DFT results

[r2SCAN] hexagonal titanium aluminum carbide 312 (space group P6_3/mmc), Mg_Ti (6-fold site), 1 in 24: electronic DOS in a window of about ±0.4 eV centered on the Fermi energy = 0.291 states/eV per atom
[LDA] monoclinic iridium nickel silicide (Ir3Ni5Si8) (space group Cm), Pt_Ir (6-fold site), 1 in 6: electronic DOS in a window of about ±0.4 eV centered on the Fermi energy = 0.255 states/eV per atom
[PBEsol] tetragonal Ba2Fe2OSe2F2(100) (space group I4/mmm), 8.2 Å film: total magnetic moment per atom = 0.77 μB per atom
[r2SCAN] orthorhombic Mg-Sc-Zn compound MgSc3Zn(110) (space group Cmcm), 9.1 Å film: mean nearest-neighbour (NN) spacing = 2.901 angstrom, distance between the top and bottom atomic planes of the slab = 7.945 angstrom, separation of the closest pair of atoms = 2.744 angstrom
[r²SCAN+D3(BJ)] 1T-niobium ditelluride (space group P-3m1): lattice parameter a = 3.685 angstrom, unit-cell parameter c = 6.849 angstrom, ρ = 7.176 g/cm3, mean nearest-neighbour (NN) spacing = 2.796 angstrom, average distance d_avg from Te to the 3 nearest atoms = 2.796 angstrom; vs experiment: NbTe2 (C2/m): density 7.6 g/cm³; NbTe2 (P-3m1): a = 3.66 Å (nanostructure)
[v2-sregTM] orthorhombic gold gallium selenide (AuGaSe2) (space group Pna2_1), (010) slab, 8.5 Å film: IP = 5.82 eV
[PBEsol] Yb-Sn compound YbSn3, (111) surface slab, about 11 Å thick, with Ge for the outermost Sn (remark: doubtful): electronic DOS in a window of about ±0.2 eV centered on the Fermi energy = 0.509 states/eV per atom
[r2SCAN] orthorhombic ordered GaAs0.5Sb0.5 (space group Pmn2_1), Sn_Ga (next to 1 As and 3 Sb), 1 in 16: lattice parameter a = 4.210 angstrom, unit-cell parameter b = 8.430 angstrom, unit-cell parameter c = 5.920 angstrom, mean dopant–neighbour distance over the 4 closest atoms = 2.766 angstrom, volume change per atom = 2.337 %
[HSE12s] tetragonal ordered Ta0.25Nb0.75Ru(110) (space group P4/mmm), 8.6 Å film (remark: doubtful: it includes the strain energy of another functional's geometry): E_surf = 2.62 J m-2
[PBEsol] orthorhombic Ba-Pd-Sn-Bi compound Ba2Pd4Sn3Bi (space group C222), Ga_Sn (5-fold site), 1 in 9: electronic DOS in a window of about ±0.4 eV centered on the Fermi energy = 0.497 states/eV per atom
[r²SCAN+rVV10] orthorhombic Mg-Y-Ni compound Mg2YNi(001) (space group Cmcm), 12.3 Å film: electronic DOS in a window of about ±0.2 eV centered on the Fermi energy = 0.522 states/eV per atom
[HSE06] orthorhombic barium lead copper telluride (BaPbCu2Te4) (space group Imma) (remark: doubtful: it includes the strain energy of another functional's geometry): formation energy per atom = -0.65 eV per atom